Calculated properties

| Compound | Space group | System | Functional | Remark | Result | experimental value |
|---|---|---|---|---|---|---|
| NaHgSbS4 | #82 | - | PBEsol | - | average volume per atom 28.8 Å³/atom | - |
| ZrSi2 | Cmcm | at 9 GPa | r2SCAN | - | lattice parameter a 3.627 Å; lattice constant b 14.41 Å; unit-cell parameter c 3.612 Å; calculated density 5.186 g/cm³; ⟨dNN⟩ 2.531 Å; min. Si–1NN distance 2.369 Å | ZrSi2 (Cmcm): a = 3.697, b = 14.74, c = 3.666 Å (powder, Debye-Scherrer X-ray diffraction, on the paper's own axes); ZrSi2 (orthorhombic, Cmcm) at ambient pressure: density = 4880 kg/m³ |
| Sr2Sc3InO8 | #8 | biaxially strained by +2.25% in the (100) plane | SevenNet-0 (machine-learned potential) | without LO-TO splitting | highest Γ-point phonon frequency 606 cm⁻¹ | - |
| CsMgCuSe2 | #67 | - | mBJ | doubtful | hole effective mass mh* harmonically averaged over directions 1.308 m0 | - |
| Cd3MgO4 | #47 | at the lattice parameters of Ca3MgO4 | r2SCAN | - | calculated minimum direct band gap 0.433 eV | - |
| AgBTe2 | #122 | - | HSE06 | - | ΔEf 0.09 eV/atom | - |
| CdNbPt2 | P4/mmm | - | optB88-vdW | - | N(E) within ~0.2 eV of EF 0.432 states/eV per atom | - |
| La2Zn3 | #164 | at the lattice parameters of Sr2Zn3 | HSEsol+SOC | - | N(E) within ~0.2 eV of EF 0.758 states/eV per atom | - |
| NaAlSnO4 | I-4 | - | r2SCAN | - | average volume per atom 15.5 Å³/atom | - |
| ZrSi2C3 | #44 | uniaxial strain ε = +3% along [010] | r2SCAN | - | average volume per atom 12.2 Å³/atom | - |
| Mg2LaAs2 | #164 | - | r2SCAN | - | ΔEf -1.13 eV/atom | - |
| RbKGaF5 | #47 | - | PBEsol | - | calculated minimum direct band gap 5.755 eV | - |
| Na2CsNbO4 | #121 | biaxially strained by -2% in the (001) plane | r2SCAN | - | lowest optical phonon frequency at Γ (imaginary shown as negative) 91.27 cm⁻¹; ε∞ (isotropic average) 2.853; mean long-wavelength refractive index 1.689; Δn (ne − no) 0.011 | - |
| tin sesquisulfide | #166 | - | SCAN+rVV10 | - | ΔEf -0.44 eV/atom | Sn2S3 (Pnma): formation enthalpy = -263.59 kJ/mol, or -0.54639 eV/atom (298 K) |
| Ba2PtSe | #166 | - | vdW-DF-cx | - | average volume per atom 34.0 Å³/atom | - |
| ZrPt8 | #139 | - | r2SCAN | without LO-TO splitting | highest Γ-point phonon frequency 206 cm⁻¹ | - |
| NaIrSSe | #160 | - | PET-OMAD-S (machine-learned potential) | without LO-TO splitting | highest Γ-point phonon frequency 333 cm⁻¹ | - |
| Mg2BN2Br | #15 | - | PBEsol | - | lowest optical phonon frequency at Γ (imaginary shown as negative) 58.18 cm⁻¹; ε∞ (isotropic average) 3.810; mean long-wavelength refractive index 1.952 | - |
| Sr2Ru2NiIrAs4 | C222 | -3.6% biaxial strain in the (010) plane | r2SCAN | without LO-TO splitting | highest Γ-point phonon frequency 302 cm⁻¹ | - |
| Al2NP | #160 | - | r2SCAN+SOC | doubtful: the gap is so narrow that the bands may be crossed or inverted | calculated minimum direct band gap 0.023 eV | - |
| NaGaSnS4 | #82 | - | RS-DDH | - | calculated minimum direct band gap 3.972 eV | - |
| NaTaN2 | R-3m | - | rSCAN | - | hole effective mass mh* harmonically averaged over directions 0.363 m0 | - |
| AgAl6 | #12 | - | EAM (force field) | - | bulk modulus 88 GPa | - |
| MgCdZn2Se2S2 | #5 | - | CAM-B3LYP | - | bulk modulus 63 GPa | - |
| Rh2In3 | #164 | uniaxial strain ε = -0.8% along [0001] | HISS | - | lowest optical phonon frequency at Γ (imaginary shown as negative) 108.8 cm⁻¹ | - |
| RbPCl3F | P1 | - | SCAN0 | - | calculated band-gap energy 5.69 eV | - |
| HfPdAgSi2 | #119 | - | HSE06 | - | lowest optical phonon frequency at Γ (imaginary shown as negative) 57.69 cm⁻¹ | - |
| CsNaHgF6 | P312 | - | HSE06 | - | calculated band-gap energy 0.00 eV | - |
| SrCaMo2O8 | #82 | - | HSE06 | doubtful: it includes the strain energy of another functional's geometry | SrMoO4–CaMoO4 mixing energy (I41/a endmembers as reference) 7.433 meV/atom | - |
| GaAl2BP4 | #160 | - | SCAN+rVV10 | - | average volume per atom 18.1 Å³/atom | - |
| SrMg2As2 | #164 | uniaxial strain ε = +1.5% along [0001] | PET-OMAD-S (machine-learned potential) | - | E_strain 1.200 meV/atom; uniaxial stress (+ tensile, − compressive) 1.034 GPa | - |
| Cs2NaNbSe4 | I-42m | - | HSE06 | - | ΔEf -1.20 eV/atom | - |